Simulation summary

Compound; Space group; Case; observed; Functional; Remark; Calculated band gap [eV]
Ag2CdGeS4; I-4; +0.75% biaxial strain in the (001) plane; unstrained Ag2CdGeS4 (Pna21): optical gap 2.32 eV (at an unstated temperature, by diffuse reflectance spectroscopy); PBEsol+D3(BJ); -; 0.73
C40 vanadium disilicide; -; applied [112̄0]–[11̄00] shear of +1.5%; unstrained VSi2 (P6222): band gap 0 eV (a metal, no gap); PBEsol; -; 0.00
rock salt calcium selenide; -; -; band gap 3.85 eV (NaCl type, single crystal, 2 K, indirect, X conduction band to Γ valence band); MGGAC; -; 3.04
K₂AuAs; Cmcm, orthorhombic; -; -; r2SCAN+rVV10; -; 1.21
YCu₆Sb; P4/mmm, tetragonal; -; -; HSE06; -; 0.00
NaTlSeTe; I2₁2₁2₁, orthorhombic; -; -; HSE06; -; 1.43
RbBa₂O₆At; R3̄, rhombohedral; -; -; HISS+SOC; -; 4.15
SrYScTe₄; P2/m, monoclinic; -; -; PBEsol; -; 0.40
Ba₃HfZrTiO₉; P3m1, trigonal; (0001) in-plane biaxial strain of +2%; -; HSE06; -; 3.93
Ga₃PAsSb; C222, orthorhombic; -; -; CAM-B3LYP; -; 3.27
BaMg₂Zn₂; Cmmm, orthorhombic; -; -; HSE06; -; 0.00
BaBe2P2; I4/mmm; -; -; LDA; -; 0.00
Ag₂PdS₂; Cmc2₁, orthorhombic; -; -; HSE06; doubtful: it relaxed to a cell whose proportions differ from the given one's by over 8%; 1.12
MgBe₃O₄; Cm, monoclinic; -; -; mBJ; -; 7.74
CaBi₂O₆; P3̄1m, trigonal; (0001) in-plane biaxial strain of +1%; -; DSH; -; 3.77
NiCuAs; P4/nmm, tetragonal; using the NiZnAs cell parameters; -; HSE06; -; 0.00
Ti3Mo2Ge3C8; P3m1; -; -; LDA; -; 0.00
Ag₅Al; P4/mmm, tetragonal; under uniaxial strain of -1.5% in the [100] direction; -; LDA; -; 0.00
Al₆P₄AsSb; P3m1, trigonal; -; -; HISS; -; 1.06
CdTl₄Sb₄Te; R3m, rhombohedral; -; -; PBEsol; -; 0.00
Ga₄AlN₅; I4̄m2, tetragonal; external pressure of 4 GPa; Al0.2Ga0.8N (alloy, P63mc): band gap 3.81 eV (film, photoluminescence peak); PBEsol+D3(BJ); -; 2.31
MgHf₂C; P6₃/mmc, hexagonal; using the MgTi₂C cell parameters; -; r2SCAN-L; -; 0.00
NbCu₂Pt; P4/mmm, tetragonal; -; -; HSE06; -; 0.00
Ge₂SiC; P4̄m2, tetragonal; -; -; PBEsol; -; 0.00